{"formula": "Ag₄Al₃", "sg": "Immm, no. 71", "xc": "HSE06", "average volume per atom [Å3/atom]": 16.6}
{"formula": "BaMgGa2Al", "sg": "I-4m2", "xc": "PET-MAD-S 1.6 (machine-learned potential)", "lowest zone-centre optic mode frequency (negative when imaginary) [cm-1]": 92.27}
{"formula": "Cs₂Cd₂SnTe₄", "sg": "C2/m, no. 12", "case": "-3% uniaxial strain along [100], other dimensions held", "xc": "PBEsol", "remark": "without LO-TO splitting", "highest-frequency Γ mode without LO–TO splitting [cm-1]": 161}
{"formula": "NiB", "sg": "Pnma, no. 62", "xc": "SCAN", "average volume per atom [Å3/atom]": 7.9, "experimental value": "NiB (Cmcm): volume 8.02 Å³/atom (diffraction)"}
{"formula": "Hg₃Zn₂S₅", "sg": "Imm2, no. 44", "xc": "r2SCAN", "CBM effective mass [m₀]": 0.09}
{"formula": "SrTe₂", "sg": "I4/mcm, no. 140", "xc": "r2SCAN", "bulk modulus [GPa]": 35}
{"formula": "SrRu₂O₆", "sg": "P3̄1m, no. 162", "xc": "PBEsol", "average volume per atom [Å3/atom]": 13.5}
{"formula": "9R perovskite BaSiO₃", "case": "-4.5% uniaxial strain along [1-100]", "xc": "PBEsol", "ΔE vs. the undeformed cell [meV/atom]": 19.06, "tension-positive uniaxial stress [GPa]": -11.89}